HSE run on Mo2TeSe3 (space group Pbcm) finished: computed least direct gap = 1.45 eV [expt.: Mo2TeSe3 (alloy, P63/mmc): optical gap 1.42 eV (1 layer, photoluminescence peak)]
r²SCAN run on Ca2Na2TeO6 (space group C2/m) finished: computed least direct gap = 3.43 eV
r2SCANh run on α-V2Cu3O8 finished: computed least direct gap = 2.61 eV, density = 4.52 g/cm³, energy above competing phases = 2 meV/atom [expt.: density 4.5 g/cm³ (mcbirneyite, calculated from X-ray cell)]
r2SCANh run on Dy2O2S (space group P-3m1) (remark: 4f levels left out) finished: computed least direct gap = 4.33 eV, computed band gap with spin-orbit coupling = 3.95 eV
HSE run on BiRhSe (space group P213) finished: computed least direct gap = 1.02 eV
HSE run on GePN3 (space group P21) finished: computed least direct gap = 5.52 eV
r2SCANh run on MgAg2SiS4 (space group I-42m) finished: computed least direct gap = 2.74 eV, computed band gap with spin-orbit coupling = 2.63 eV, density = 3.80 g/cm³, energy above competing phases = 27 meV/atom
HSEsol run on Tl2SeBr4 (space group I4/mmm) finished: computed least direct gap = 2.57 eV, computed band gap with spin-orbit coupling = 2.17 eV, density = 5.64 g/cm³, energy above competing phases = 48 meV/atom
HSE run on Al2GeSe (space group I-42d) finished: computed least direct gap = 2.01 eV, computed band gap with spin-orbit coupling = 1.80 eV, density = 3.59 g/cm³, energy above competing phases = 13 meV/atom
GGA-PBEsol run on Al2InN3 (space group Cmc21) finished: computed least direct gap = 2.25 eV
HSE run on Sr2MgB2O6 (space group C2/m) finished: computed least direct gap = 6.59 eV [expt.: optical gap 7.21 eV (single crystal, UV cut-off edge in transmission)]
r2SCANh run on SmTlTe2 (space group R-3m) (remark: 4f levels left out) finished: computed least direct gap = 2.07 eV, computed band gap with spin-orbit coupling = 1.16 eV
HSE run on Zn2TeSe (space group I-42d) finished: computed least direct gap = 2.13 eV, computed band gap with spin-orbit coupling = 1.93 eV, density = 5.40 g/cm³, energy above competing phases = 15 meV/atom [expt.: ZnSe0.5Te0.5 (alloy, F-43m): band gap 2.3 eV]
HSE run on Mg5SeS4 (space group I4/m) finished: computed least direct gap = 3.84 eV
r2SCAN+U run on TiTl2O3 (space group Pnma) finished: computed least direct gap = 2.33 eV
HSE run on In2Si2O7 (space group C2/m) finished: computed least direct gap = 4.84 eV
HSE run on PbGeS2 (space group R3m) finished: computed least direct gap = 0.66 eV
HSE run on rock-salt MnSe finished: computed least direct gap = 3.06 eV, computed band gap with spin-orbit coupling = 2.25 eV [expt.: band gap 2.5 eV (NaCl type); MnSe (F-43m): band gap 3.4 eV (film)]
HSE run on Zr2RaO5 (space group C2/m) finished: computed least direct gap = 4.93 eV, computed band gap with spin-orbit coupling = 4.58 eV
HSE run on rocksaline MoMgN2 finished: computed least direct gap = 2.44 eV, density = 6.48 g/cm³, energy above competing phases = -234 meV/atom
HSE run on SnHgAg2Te2Se2 (space group C2) finished: computed least direct gap = 0.52 eV
HSE run on Sn4Se3S (space group Pm) finished: computed least direct gap = 1.35 eV [expt.: Sn4Se3S (alloy, Pnma): band gap 0.99 eV (77 K)]
HSE run on Cr2Ag2O7 (space group P-1) finished: computed least direct gap = 2.50 eV, computed band gap with spin-orbit coupling = 2.42 eV
HSE run on Sc2Sn2O7 (space group P21/c) finished: computed least direct gap = 4.16 eV